DFT results

- Sc4Ni3Mg (Im-3m): LDA compression modulus 106 GPa
- GaSc3O6 (P-3m1): r2SCAN cell volume per atom 11.9 Å3/atom
- silicon monophosphide (R3m), ε_[1-100] = +1%, uniaxial: HSE06+D3(BJ) calculated Eg 0.71 eV; vs expt.: unstrained SiP (Cmc21): band gap 1.71 eV
- In4LiI5 (R-3m): PET-OMat-S (machine-learned potential) lowest optical phonon frequency at Γ (imaginary shown as negative) 22.51 cm-1
- Sc2MgGeO6 (P-3m1), -0.8% biaxial strain parallel to (0001): SevenNet-l3i5 (machine-learned potential) (remark: without LO-TO splitting) maximum zone-center phonon frequency (no LO-TO splitting) 774 cm-1
- MgZrAuAg (F-43m): PET-OMAD-S (machine-learned potential) longitudinal acoustic velocity (polycrystalline average) 4.013 km/s, vt (polycrystal) 1.901 km/s, Debye temperature from elastic wave velocities 241.6 K
- InZn2AgS4 (I-42m): HSE12s calculated Eg 2.34 eV; vs expt.: Ag0.5In0.5ZnS2 (alloy): optical gap 1.95 eV (solid solution of ZnS and AgInS2)
- MoHfSi2C4 (P3m1), -2% biaxial strain parallel to (0001): r2SCAN (remark: doubtful: the average over energy may be far from the value at the Fermi level itself, and can even change the other way) electronic density of states near the Fermi level (within about 0.2 eV) 0.418 states/eV per atom
- L21 AlRu2Nb, +0.5% biaxial strain parallel to (001): r2SCAN lowest optical phonon frequency at Γ (imaginary shown as negative) 201.1 cm-1
- Zn2BeMnO4 (I-42m), uniaxially strained by -2.4% along [110], zero transverse strain: r2SCAN magnetization M 0.62 μ_B/atom
- sulfur(IV) oxide (P2_12_12_1): SCAN+rVV10 calculated Eg 2.85 eV
- TiAs2S6 (R3), +0.75% biaxial strain in the (0001) plane: rVV10 strain energy per atom 0.624 meV atom⁻¹, avg. in-plane stress (+ = tension) 0.542 GPa
- SnCdNaTlS4 (I-4): revPBE0+SOC calculated Eg 3.76 eV
- BiSbGeO5 (Cm), ε_[001] = +0.8%, uniaxial: r2SCAN longest Ge–neighbour distance in the first coordination sphere 1.796 angstrom, average strain perpendicular to the loading direction -0.138 %
- Zn4SrS5 (C2/m): r2SCAN calculated Eg 1.54 eV
- Ga2Al2Sb3As (P3m1): HSE06 (remark: doubtful: it includes the strain energy of another functional's geometry) formation enthalpy -0.32 eV atom⁻¹